Calculated properties

YFePdSi$_2$ (I$\bar{4}$m2) by SevenNet-l3i5 (machine-learned potential) -> wavenumber of the lowest-lying optical phonon at the Brillouin zone centre (negative if imaginary) 121.6 cm-1
Mg$_2$AgInS$_4$ (Cm), neutral Mg monovacancy (site 2 of 2), 32 atoms/cell by r2SCAN (remark: doubtful: the moment doesn't fit the electron count, so bands are partly filled on this k-mesh) -> net magnetic moment of the simulation cell (spin only) 0.940 μ_B, maximum spin magnetic moment on a single atom 0.225 μ_B
YNiF$_5$ (C2/c) by PET-OMat-S (machine-learned potential) (remark: not the ground state) -> V/N 14.6 Å3/atom
Ag6Al (R-3) by HSE06 -> density of electronic states g(E) within roughly 0.4 eV on either side of the Fermi level 0.244 states/eV per atom
Ti$_3$SiC, (001) surface slab, approximately 12 Å thick, indexed in the ordered unit cell, with Ta on the outermost Ti sites by HSE06 -> density of electronic states g(E) within roughly 0.2 eV on either side of the Fermi level 0.398 states/eV per atom
VP$_4$ (C2/c), (001) surface plane, slab thickness = 5.4 Å by PBEsol -> density of electronic states g(E) within roughly 0.2 eV on either side of the Fermi level 0.480 states/eV per atom
LaPdGeN (P4/nmm) by r2SCAN+SOC -> V/N 17.6 Å3/atom
MnCo2Ge (Cmmm) by N12 -> density of electronic states g(E) within roughly 0.4 eV on either side of the Fermi level 0.487 states/eV per atom, spin polarization near the Fermi level 42.91 %, maximum spin magnetic moment on a single atom 2.975 μ_B [observed: MnCo2Ge (Fm-3m): ordered moment 3.61 μB (for Mn, spin moment, neutron scattering)]
Hf$_6$Ta$_2$Si$_2$GeC (C2) by PBEsol -> ΔH$_f$ -0.52 eV atom⁻¹
V3B2 (P4/mbm), (100) surface, 11.4 Å film by LDA (remark: doubtful: it includes the strain energy of another functional's geometry) -> specific surface energy 4.50 J/m2
LiF (Fm-3m), neutral Li interstitial, 32-atom cell by r2SCAN -> net magnetic moment of the simulation cell (spin only) 1 μ_B, maximum spin magnetic moment on a single atom 0.038 μ_B
Ti$_4$Ru$_5$Ge (P4/mmm) by r2SCAN -> ΔH$_f$ -0.75 eV atom⁻¹
TaNb$_2$Mo$_3$ (P4/mmm), (101) surface plane, slab thickness = 6.1 Å by HSE06 -> calculated E$_{gap}$ 0.00 eV
Pd$_6$Ge$_2$S (P$\bar{6}$2m), Pd-site Mn (4-fold site), x_Mn = 8.33% by HSE06 -> density of electronic states g(E) within roughly 0.4 eV on either side of the Fermi level 0.327 states/eV per atom, spin polarization near the Fermi level 7.65 %, net magnetic moment of the simulation cell (spin only) 3.969 μ_B, maximum spin magnetic moment on a single atom 4.159 μ_B
Mg$_2$GeSiO$_6$ (P2$_1$/c), neutral Ge monovacancy, 40 atoms/cell by optB88-vdW -> calculated largest gap near E$_F$ 3.816 eV, calculated HOMO-LUMO gap 0.018 eV
BaCuAs (P6$_3$/mmc), neutral Cu interstitial, 24 atoms/cell by r2SCAN+SOC -> density of electronic states g(E) within roughly 0.4 eV on either side of the Fermi level 0.255 states/eV per atom
cubic ZnSe, Zn-site Fe, sublattice concentration 1/27 by PBEsol -> net magnetic moment of the simulation cell (spin only) 4 μ_B, maximum spin magnetic moment on a single atom 3.195 μ_B
Co$_6$Si$_3$Ge (Cm) by r2SCAN -> V/N 11.6 Å3/atom
MoAl, (100) surface slab, ca. 8 Å thick by LDA -> density of electronic states g(E) within roughly 0.2 eV on either side of the Fermi level 0.892 states/eV per atom
Ba$_2$CaS$_3$ (Immm), (010) surface plane, slab thickness = 12.3 Å by r2SCAN -> specific surface energy 0.35 J/m2
WTi2SnS8 (C2/m), neutral W interstitial, 36-atom cell, from the pure elements by HSE06 (remark: doubtful: it includes the strain energy of another functional's geometry) -> defect formation enthalpy ΔH$_f$ 0.73 eV
HfZr$_2$NbN$_4$ (P4/mmm), (110) surface plane, slab thickness = 4.5 Å by PBEsol -> specific surface energy 1.58 J/m2
anatase-type TaNO, neutral O monovacancy, 30 atoms/cell by HSE12s -> calculated largest gap near E$_F$ 2.046 eV, calculated HOMO-LUMO gap 0.745 eV [observed: undoped TaNO (P21/c): band gap 2.5 eV (approximate value)]
1T-PtS$_2$ (P$\bar{3}$m1) by BEEF-vdW (remark: doubtful: it relaxed to a cell whose proportions differ from the given one's by over 8%) -> calculated largest gap near E$_F$ 1.229 eV, calculated HOMO-LUMO gap 1.229 eV [observed: band gap 0.7 eV (powder, quoted from Hulliger)]